Computed values

Q: What does DFT-r2SCAN give for Ti4CuGa5 (space group P4/m)?
A: The lattice parameter a is 6.215 Å, the lattice parameter c is 3.902 Å, the theoretical density is 6.651 g/cm3, the average nearest-neighbor distance is 2.708 Å and the shortest interatomic contact is 2.683 Å.

Q: What does r2SCAN+D3(BJ) give for Hg substituting for As (site 1 of 2) in monoclinic As2Se3 (space group P21/c) (1 in 16)?
A: The lattice parameter a is 4.325 Å, the cell parameter along the b axis is 9.896 Å, the lattice parameter c is 12.96 Å, the average distance from the dopant site to its 3 nearest neighbors is 2.592 Å and the volumetric strain based on volume per atom is 0.050 %.

Q: What does DFT-r2SCAN give for Nb5W4 (space group I4/mmm)?
A: The lattice parameter a is 9.731 Å and the lattice parameter c is 3.219 Å.

Task: estimate the DFT-r2SCAN result for Y3Pd2Ga (space group P4/mmm).
Answer: lattice parameter a 3.507 Å, lattice parameter c 10.70 Å, theoretical density 6.933 g/cm3, average nearest-neighbor distance 3.033 Å and average distance between Ga and its 14 nearest neighbours 3.282 Å

Task: estimate the DFT-PBEsol result for Ge-site Re in cristobalite-like germanium diselenide (space group I-42d) (1 in 10).
Answer: lattice parameter a 5.636 Å, lattice parameter c 9.984 Å and average distance from the dopant site to its 4 nearest neighbors 2.324 Å

Task: estimate the DFT-r2SCAN result for MgHOF (space group Pnma).
Answer: lattice parameter a 10.06 Å, cell parameter along the b axis 3.072 Å and lattice parameter c 4.588 Å
In the lab, it shows a = 10.13, b = 3.072, c = 4.676 Å (diffraction, on the paper's own axes).

Q: What does DFT-PBEsol give for Sc substituting for Ta in TaTe4 (space group C2/c) (1 in 6)?
A: The lattice parameter a is 9.195 Å, the cell parameter along the b axis is 9.220 Å, the lattice parameter c is 6.837 Å, the average distance from the dopant site to its 8 nearest neighbors is 2.932 Å and the volumetric strain based on volume per atom is 0.793 %.

Task: estimate the DFT-r2SCAN result for P-site Sb in Y4PSe2S (space group P2/m) (1 in 4).
Answer: lattice parameter a 6.967 Å, cell parameter along the b axis 4.034 Å, lattice parameter c 7.079 Å, average distance from the dopant site to its 6 nearest neighbors 2.940 Å and volumetric strain based on volume per atom 1.978 %

Q: What does DFT-HSE06 give for Br-site I (4-fold site) in cesium tribromide (space group Pnma) (1 in 24)?
A: The lattice parameter a is 10.41 Å, the cell parameter along the b axis is 6.824 Å, the lattice parameter c is 9.663 Å, the average distance from the dopant site to its 2 nearest neighbors is 2.704 Å and the volumetric strain based on volume per atom is 0.567 %.

Q: What does DFT-r2SCAN give for Cd-site Lu in chalcopyrite cadmium germanium arsenide (1 in 8)?
A: The lattice parameter a is 6.031 Å, the lattice parameter c is 11.34 Å, the average distance from the dopant site to its 4 nearest neighbors is 2.726 Å and the volumetric strain based on volume per atom is 1.854 %.

Q: What does DFT-HSE06 give for S-site Se (3-fold site) in AgAuS2 (space group P21/c) (12.5% Se)?
A: The lattice parameter a is 6.316 Å, the cell parameter along the b axis is 8.981 Å, the lattice parameter c is 6.498 Å, the average distance from the dopant site to its 3 nearest neighbors is 2.505 Å and the volumetric strain based on volume per atom is 1.367 %.

Q: What does DFT-r2SCAN give for Zn-site Cd in ZrCo2Zn (space group P4/mmm) (1 in 8)?
A: The lattice parameter a is 4.053 Å, the lattice parameter c is 3.292 Å, the average distance from the dopant site to its 12 nearest neighbors is 2.748 Å and the volumetric strain based on volume per atom is 1.343 %.

Q: What does DFT-r2SCAN give for Ga3Al5As8 (space group Pm)?
A: The lattice parameter a is 8.025 Å, the cell parameter along the b axis is 4.016 Å and the lattice parameter c is 11.34 Å.

Task: estimate the DFT-HSE06 result for Bi-site Si in Mg2BiPO6 (space group Cmcm) (1 in 4).
Answer: lattice parameter a 7.772 Å, cell parameter along the b axis 12.01 Å, lattice parameter c 5.222 Å, average distance from the dopant site to its 4 nearest neighbors 1.780 Å and volumetric strain based on volume per atom -1.446 %

Q: What does r2SCAN+D3(BJ) give for C substituting for S in Zr2PS2 (space group R-3m) (1 in 14)?
A: The lattice parameter a is 3.676 Å, the lattice parameter c is 26.67 Å, the average distance from the dopant site to its 3 nearest neighbors is 2.091 Å and the volumetric strain based on volume per atom is 0.033 %.

Q: What does DFT-r2SCAN give for Zr5Ge3 (space group Fmmm)?
A: The lattice parameter a is 10.04 Å, the cell parameter along the b axis is 10.05 Å and the lattice parameter c is 12.54 Å.

Task: estimate the DFT-r2SCAN result for Ga-site Cd (site 1 of 2) in Zn3Ga2Ge3N8 (space group Cmm2) (1 in 4).
Answer: lattice parameter a 6.370 Å, cell parameter along the b axis 6.338 Å, lattice parameter c 9.331 Å, average distance from the dopant site to its 4 nearest neighbors 2.198 Å and volumetric strain based on volume per atom 1.841 %

Q: What does r2SCAN+D3(BJ) give for BiSbSe2Te (space group R3m)?
A: The lattice parameter a is 4.174 Å, the lattice parameter c is 29.61 Å, the theoretical density is 6.873 g/cm3, the average nearest-neighbor distance is 2.900 Å and the average layer spacing d_avg is 9.870 Å.
In experiments on it, a = 4.16, c = 29.41 Å (powder XRD of crushed crystals).

Q: What does DFT-PBEsol give for Ir-site Pt in UIrSi3 (space group I4mm) (1 in 5)?
A: The lattice parameter a is 4.131 Å, the lattice parameter c is 9.670 Å, the average distance from the dopant site to its 5 nearest neighbors is 2.360 Å and the volumetric strain based on volume per atom is 0.259 %.

Q: What does DFT-r2SCAN give for Sb substituting for Bi in Ca2AlBiO6 (space group P21/c) (1 in 4)?
A: The lattice parameter a is 5.418 Å, the cell parameter along the b axis is 5.528 Å, the lattice parameter c is 9.405 Å, the average distance from the dopant site to its 6 nearest neighbors is 1.997 Å and the volumetric strain based on volume per atom is -1.469 %.

Task: estimate the DFT-r2SCAN result for TaIrRh (space group P63/mmc).
Answer: lattice parameter a 4.390 Å, lattice parameter c 5.458 Å, theoretical density 17.36 g/cm3, average nearest-neighbor distance 2.599 Å and shortest interatomic contact 2.534 Å

Task: estimate the DFT-r2SCAN result for CrPd8 (space group I4/mmm) (remark: not the ground state).
Answer: lattice parameter a 8.272 Å, lattice parameter c 3.895 Å, theoretical density 11.26 g/cm3, average nearest-neighbor distance 2.731 Å and shortest interatomic contact 2.726 Å

Q: What does DFT-r2SCAN give for Au substituting for Hg (site 4 of 4) in Hg4Zn2Se3Te3 (space group Pm) (1 in 8)?
A: The lattice parameter a is 7.547 Å, the cell parameter along the b axis is 4.339 Å, the lattice parameter c is 10.82 Å, the average distance from the dopant site to its 4 nearest neighbors is 2.683 Å and the volumetric strain based on volume per atom is -1.554 %.

Q: What does DFT-r2SCAN give for LaPd6Te2 (space group I4mm)?
A: The lattice parameter a is 4.171 Å, the lattice parameter c is 21.10 Å, the theoretical density is 9.343 g/cm3, the average nearest-neighbor distance is 2.728 Å and the shortest interatomic contact is 2.595 Å.